DFT results

SrPbTi2O6 (space group P-1), neutral Li interstitial, 40-atom cell by WC (remark: doubtful) => net spin moment of the cell 0.085 μB, largest spin moment on one atom 0.013 μB
CaIr2SiGe (space group P4/nmm) by MACE-MPA-0 (machine-learned potential) (remark: without LO-TO splitting) => highest zone-center phonon 384 cm-1
Y2Rh2Zn (space group C2/c), (100) surface, 19.1 Å film by DFT (PBEsol) => density of states within about 0.2 eV of the Fermi level 0.567 states/eV per atom
beryllium oxide (BeO) (space group F-43m), (110) facet, t_film = 5.4 Å by HSE06 hybrid DFT => calculated band gap 7.23 eV [observed: bulk BeO (wurtzite, P63mc): band gap 10.6 eV]
TaRu5Si4, (101) slab, ≈9-Å-thick layer with the outermost Ru substituted by Co, indices in the ordered crystal's lattice basis by HSE06 hybrid DFT => magnetic moment 0.06 μB/atom
W2IrPt (110) surface (space group P4/mmm), t_film = 7.7 Å by DFT (PBEsol) => density of states within about 0.2 eV of the Fermi level 0.807 states/eV per atom
Zr2NbPd (110) surface (space group P4/mmm), t_film = 9.5 Å by r2SCAN meta-GGA => surface energy 1.88 J/m2
sodium ferrite (NaFeO2) (space group Pc) by r2SCAN+rVV10 => largest spin moment on one atom 3.682 μB [observed: NaFeO2 (β, Pna21): ordered moment 4.2 μB (for Fe, 290 K)]